- orthorhombic GeSbSe in Pnna, no. 52, +1.5% equibiaxial strain in (001): PBE+D3(BJ) unit-cell parameter a 5.459 Å, lattice constant b 10.95 Å, lattice parameter c 11.67 Å, crystallographic density Dx 5.207 g/cm3, mean nearest-neighbor separation 2.499 Å, smallest first-neighbour distance of selenium 2.405 Å
- trigonal Cd6SSe5 in P3m1, no. 156: DFT-PBEsol unit-cell parameter a 4.277 Å, lattice parameter c 20.95 Å, crystallographic density Dx 5.511 g/cm3, mean nearest-neighbor separation 2.607 Å
- rhombohedral Si3GeO8 in R-3, no. 148, +1.5% equibiaxial strain in (0001): DFT-PBEsol unit-cell parameter a 6.564 Å, lattice parameter c 7.552 Å, crystallographic density Dx 5.037 g/cm3, mean nearest-neighbor separation 1.820 Å, smallest first-neighbour distance of silicon 1.787 Å, d_max from Si to its first coordination shell 1.895 Å
- orthorhombic HfSn3Se8 in Cmmm, no. 65: DFT-PBEsol unit-cell parameter a 10.35 Å, lattice constant b 11.22 Å, lattice parameter c 5.208 Å, crystallographic density Dx 6.404 g/cm3, mean nearest-neighbor separation 2.784 Å, smallest first-neighbour distance of selenium 2.616 Å
- trigonal Ag5Pb2O6 in P-31m, no. 162, uniaxially strained by -3.6% along [0001]: DFT-PBE unit-cell parameter a 6.146 Å, lattice parameter c 6.268 Å, crystallographic density Dx 8.501 g/cm3, mean nearest-neighbor separation 2.160 Å, smallest first-neighbour distance of silver 2.098 Å, d_max from Ag to its first coordination shell 2.314 Å [experimental value: unstrained Ag5Pb2O6 (P-31m): a = 5.932, c = 6.41 Å (diffraction)]
- orthorhombic Ti2W3 in Fmmm, no. 69, -0.75% equibiaxial strain in (010): DFT-r2SCAN unit-cell parameter a 3.149 Å, lattice constant b 4.541 Å, lattice parameter c 22.17 Å, crystallographic density Dx 13.56 g/cm3, mean nearest-neighbor separation 2.706 Å, smallest first-neighbour distance of tungsten 2.689 Å
- monoclinic ScTaCl8 in P2, no. 3: PBE+D3(BJ) unit-cell parameter a 6.120 Å, lattice parameter c 6.223 Å, crystallographic density Dx 3.203 g/cm3, mean nearest-neighbor separation 2.342 Å, β (conventional cell) 107.5 °, smallest first-neighbour distance of tantalum 2.258 Å
- cubic BAl3N4 in P-43m, no. 215, at 4 GPa: DFT-PBEsol unit-cell parameter a 4.172 Å, crystallographic density Dx 3.378 g/cm3, mean nearest-neighbor separation 1.725 Å, average distance from the B site to its 4 nearest neighbors 1.639 Å
- wurtzite AlN in P63mc, +0.75% uniaxial strain along [11-20]: DFT-PBEsol unit-cell parameter a 3.114 Å, lattice parameter c 4.976 Å, crystallographic density Dx 3.242 g/cm3, mean nearest-neighbor separation 1.892 Å, smallest first-neighbour distance of aluminum 1.892 Å, d_max from Al to its first coordination shell 1.904 Å [experimental value: unstrained AlN (2H, P63mc): a = 3.114, c = 4.986 Å; unstrained AlN (hexagonal, P63mc): density 3.255 g/cm³ (298 K)]
- monoclinic RuNiSi2 in P21, no. 4: DFT (LDA) unit-cell parameter a 4.536 Å, lattice constant b 4.580 Å, lattice parameter c 4.538 Å, crystallographic density Dx 7.606 g/cm3, mean nearest-neighbor separation 2.354 Å, β (conventional cell) 90.05 °
- Cs2MnNiI6 in P-3m1, -3.6% uniaxial strain along [1-100]: DFT-PBE unit-cell parameter a 8.093 Å, lattice parameter c 6.902 Å, crystallographic density Dx 4.719 g/cm3, mean nearest-neighbor separation 3.044 Å, smallest first-neighbour distance of manganese 2.863 Å, d_max from Mn to its first coordination shell 2.887 Å
- trigonal InGaSSe in P3m1, no. 156, +1.2% equibiaxial strain in (0001): PBE+D3(BJ) unit-cell parameter a 3.866 Å, lattice parameter c 31.86 Å, crystallographic density Dx 4.760 g/cm3, mean nearest-neighbor separation 2.516 Å, smallest first-neighbour distance of selenium 2.501 Å, d_max from Se to its first coordination shell 2.627 Å
- trigonal VPtSSe3 in P3m1, no. 156: PBE+D3(BJ) unit-cell parameter a 3.581 Å, lattice parameter c 10.48 Å, crystallographic density Dx 7.351 g/cm3, mean nearest-neighbor separation 2.470 Å
- orthorhombic ErNiSi3 in Cmmm, no. 65: DFT-PBE unit-cell parameter a 3.909 Å, lattice constant b 20.99 Å, lattice parameter c 3.934 Å [experimental value: a = 3.915, b = 20.948, c = 3.931 Å (295 K, diffraction, on the paper's own axes)]
- rhombohedral V2Mo2O11 in R-3m, no. 166: PBE+D3(BJ) unit-cell parameter a 5.429 Å, lattice parameter c 24.84 Å, crystallographic density Dx 3.691 g/cm3, mean nearest-neighbor separation 1.774 Å, smallest first-neighbour distance of vanadium 1.805 Å, d_max from V to its first coordination shell 1.928 Å
- orthorhombic SiGe in Pmma, no. 51, at 6 GPa: DFT-PBEsol unit-cell parameter a 3.835 Å, lattice constant b 3.842 Å, lattice parameter c 5.421 Å, crystallographic density Dx 4.187 g/cm3, mean nearest-neighbor separation 2.333 Å
- orthorhombic WMoN2 in Pmm2, no. 25: DFT-PBEsol unit-cell parameter a 2.843 Å, lattice constant b 2.852 Å, lattice parameter c 4.935 Å, crystallographic density Dx 12.78 g/cm3, mean nearest-neighbor separation 2.159 Å
- tetragonal CsPbFBr2 in P4/mmm, no. 123, uniaxially strained by -1.5% along [110]: DFT (LDA) unit-cell parameter a 5.894 Å, lattice parameter c 4.639 Å, crystallographic density Dx 5.348 g/cm3, mean nearest-neighbor separation 2.857 Å, smallest first-neighbour distance of bromine 2.947 Å, d_max from Br to its first coordination shell 2.947 Å
- monoclinic Ge4Si in C2/m, no. 12, +1.6% equibiaxial strain in (100): DFT-PBE unit-cell parameter a 13.38 Å, lattice constant b 4.101 Å, lattice parameter c 10.04 Å, crystallographic density Dx 4.452 g/cm3, mean nearest-neighbor separation 2.460 Å, smallest first-neighbour distance of silicon 2.382 Å
- orthorhombic SrCaNi4O8 in Pmmn, no. 59: PBE+U unit-cell parameter a 5.903 Å, lattice constant b 11.28 Å, lattice parameter c 5.076 Å
- trigonal GaAl2P2Sb in P3m1, no. 156: DFT (LDA) unit-cell parameter a 3.990 Å, lattice parameter c 9.861 Å, crystallographic density Dx 3.754 g/cm3, mean nearest-neighbor separation 2.395 Å
- antiperovskite MnFe3N: DFT-PBEsol unit-cell parameter a 3.751 Å, crystallographic density Dx 7.439 g/cm3, mean nearest-neighbor separation 2.031 Å, smallest first-neighbour distance of nitrogen 1.876 Å, d_max from N to its first coordination shell 1.876 Å
- KVAl10O17 in Cm: PBE+U unit-cell parameter a 9.876 Å, lattice constant b 5.687 Å, lattice parameter c 12.00 Å, β (conventional cell) 105.6 °
- Ge3Si in C2/m, +1% uniaxial strain along [001]: DFT (LDA) unit-cell parameter a 13.02 Å, lattice constant b 3.923 Å, lattice parameter c 6.874 Å, crystallographic density Dx 4.726 g/cm3, mean nearest-neighbor separation 2.396 Å, smallest first-neighbour distance of silicon 2.371 Å